{"compound": "Mn2CoS5O", "space_group": "Cm", "method": "HSE06 hybrid DFT", "calculated band gap [eV]": 0.00}
{"compound": "Cu₂ZrSSeTe", "space_group": "P1̄, triclinic", "system": "Po-on-Te substitution (Po_{Te}), 1/4 substitution", "method": "HSE06 hybrid DFT", "calculated widest gap near the Fermi level [eV]": 0.742, "calculated gap between filled and empty levels [eV]": 0.742}
{"compound": "FeNi₄Zn₃", "space_group": "P4/mmm, tetragonal", "method": "r2SCAN meta-GGA", "formation energy [eV/atom]": -0.20}
{"compound": "Fe₃Pt", "space_group": "Pm3̄n, cubic", "method": "DFT (PBEsol)", "lattice constant a [Å]": 4.656}
{"compound": "Ba2BiSbO6", "space_group": "R-3", "system": "Sr substituting for Ba, 1 in 8", "method": "r2SCAN meta-GGA", "lattice constant a [Å]": 6.074, "lattice constant c [Å]": 14.66, "mean distance from the doped site to its 3 nearest neighbours [Å]": 2.607, "change in volume per atom [%]": -0.663}
{"compound": "HfNb₂Si₂", "space_group": "P4/mbm, tetragonal", "system": "(1 0 0) face, 6.8 Å thick film", "method": "HSE06 hybrid DFT", "density of states within about 0.2 eV of the Fermi level [states/eV per atom]": 0.761}
{"compound": "ordered RbCuMnTe₁.₅S₀.₅", "space_group": "C2, monoclinic", "method": "DFT-LDA", "remark": "not the ground state", "largest spin moment on one atom [μB]": 4.396}
{"compound": "ordered GaP₀.₅As₀.₅", "space_group": "Cm, monoclinic", "system": "Si-on-As substitution (Si_{As}) (site 2 of 2), doped with 25% silicon", "method": "r2SCAN meta-GGA", "lattice constant a [Å]": 14.62, "lattice constant b [Å]": 3.871, "lattice constant c [Å]": 6.793, "mean distance from the doped site to its 4 nearest neighbours [Å]": 2.385, "change in volume per atom [%]": -0.526}
{"compound": "Nb₄V₂Mo₃", "space_group": "P3̄m1, trigonal", "method": "r2SCAN+SOC", "density of states within about 0.2 eV of the Fermi level [states/eV per atom]": 1.029}
{"compound": "KRbAl₂As₂O", "space_group": "P1̄, triclinic", "method": "PBEsol+D3(BJ)", "electron effective mass [m_e]": 0.21}
{"compound": "ScAl₅N₆", "space_group": "P31m, trigonal", "system": "(101̄0) face, 14.3 Å thick film", "method": "r2SCAN+D3(BJ)", "surface energy [J/m2]": 2.66}
{"compound": "ZrSnSe4", "space_group": "Imm2", "system": "sheet, 2 layers", "method": "rVV10", "remark": "doubtful", "work function [eV]": 5.62}
{"compound": "Ni₂CuAl₅", "space_group": "R3m, rhombohedral", "system": "(112̄0) face, 4.2 Å thick film", "method": "r2SCAN meta-GGA", "work function [eV]": 4.42}
{"compound": "KNaPH", "space_group": "P3m1, trigonal", "method": "DFT (PBEsol)", "lattice constant a [Å]": 4.952, "lattice constant c [Å]": 4.208, "density [g/cm³]": 1.748, "mean distance to the nearest neighbour [Å]": 2.179, "mean distance from P to its nearest neighbour [Å]": 1.459}
{"compound": "NiAs-type AlAs", "space_group": "P63/mmc", "method": "PBEsol+D3", "density of states within about 0.4 eV of the Fermi level [states/eV per atom]": 0.228}
{"compound": "MgScNi4", "space_group": "F-43m", "system": "neutral Sc vacancy, 24-atom cell", "method": "HISS", "density of states within about 0.4 eV of the Fermi level [states/eV per atom]": 0.598}
{"compound": "indium germanate", "space_group": "Fd3̄m, cubic", "system": "Rh-on-Ge substitution (Rh_{Ge}), 1/8 substitution", "method": "r2SCAN meta-GGA", "lattice constant a [Å]": 9.767, "mean distance from the doped site to its 6 nearest neighbours [Å]": 1.963, "change in volume per atom [%]": 0.894}
{"compound": "MgTi₄S₈", "space_group": "R3̄m, rhombohedral", "system": "N-on-S substitution (N_{S}) (3-fold site), 1/32 substitution", "method": "HSE03", "density of states within about 0.4 eV of the Fermi level [states/eV per atom]": 0.339}
{"compound": "Mg₃Cd₃Se₄Te₂", "space_group": "P1, triclinic", "system": "neutral Mg monovacancy (V_{Mg}) (site 1 of 3), 24-atom supercell, referenced to the pure elements", "method": "DFT (PBEsol)", "remark": "doubtful", "formation energy [eV]": 4.35}
{"compound": "HfRhSn", "space_group": "P6̄2c, hexagonal", "expt.": "a = 7.32, c = 7.148 Å (single crystal, single-crystal X-ray diffraction)", "method": "r2SCAN meta-GGA", "lattice constant a [Å]": 7.326, "lattice constant c [Å]": 7.222}
{"compound": "TiMo₂Ge₆", "space_group": "C222, orthorhombic", "system": "neutral Ge monovacancy (V_{Ge}) (next to 5 Ge, 2 Mo and 3 Ti), 36-atom supercell, referenced to the pure elements", "method": "r2SCAN+SOC", "remark": "doubtful: it includes the strain energy of another functional's geometry", "formation energy [eV]": 0.78}
{"compound": "Mg₆Pt₅Ag", "space_group": "P2/m, monoclinic", "method": "r2SCAN+D3(BJ)", "formation energy [eV/atom]": -0.81}
{"compound": "Rh2CuAl", "space_group": "Fm-3m", "system": "(110) surface, 6.3 Å film", "method": "HSE06 hybrid DFT", "work function [eV]": 4.90}
{"compound": "Mg₅RhCu₄", "space_group": "P4/mmm, tetragonal", "system": "neutral Mg monovacancy (V_{Mg}) (site 3 of 3), cell size N_atoms = 40", "method": "r2SCAN meta-GGA", "mean outward shift of the defect site's first shell of neighbours [Å]": -0.140, "largest shift of a host atom [Å]": 0.410}
{"compound": "Ge₃As₂Sb", "space_group": "C2/m, monoclinic", "method": "DFT-LDA", "remark": "doubtful: it includes the strain energy of another functional's geometry", "formation energy [eV/atom]": 0.03}
{"compound": "V", "space_group": "Im-3m", "system": "(0001) surface, 10.6 Å film", "method": "DFT (PBEsol)", "density of states within about 0.2 eV of the Fermi level [states/eV per atom]": 1.539}
{"compound": "tungsten diarsenide", "space_group": "C2/m, monoclinic", "system": "Sc-on-W substitution (Sc_{W}), 1/12 substitution", "method": "r2SCAN meta-GGA", "lattice constant a [Å]": 9.141, "lattice constant b [Å]": 3.364, "lattice constant c [Å]": 7.718, "mean distance from the doped site to its 11 nearest neighbours [Å]": 2.860, "change in volume per atom [%]": 1.210}
{"compound": "TiIr₄Zn₂Ga", "space_group": "P4/mmm, tetragonal", "method": "PBEsol+DMFT", "largest lasting moment of a d shell in the paramagnet [μB]": 0.044, "largest instantaneous moment of a d shell [μB]": 1.524}
{"compound": "B2 ScZn", "space_group": "Pm3̄m, cubic", "system": "Ga-on-Zn substitution (Ga_{Zn}), 1/16 substitution", "method": "HSE06 hybrid DFT", "density of states within about 0.4 eV of the Fermi level [states/eV per atom]": 0.562}
{"compound": "LaCu₂GaGe", "space_group": "I4mm, tetragonal", "system": "neutral Ga on the La site (Ga_{La}), 25-atom supercell, referenced to the pure elements", "method": "r2SCAN meta-GGA", "formation energy [eV]": 4.05}
{"compound": "palladium(II,IV) fluoride", "space_group": "P321, trigonal", "expt.": "a = 5.05, c = 7.08 Å (diffraction)", "method": "DFT (PBEsol)", "lattice constant a [Å]": 5.414, "lattice constant c [Å]": 7.091, "density [g/cm³]": 4.523, "mean distance to the nearest neighbour [Å]": 1.988, "mean distance from Pd to its 6 nearest neighbours [Å]": 2.008}
{"compound": "MgFeIr₂", "space_group": "Fm3̄m, cubic", "method": "rVV10", "formation energy [eV/atom]": -0.15}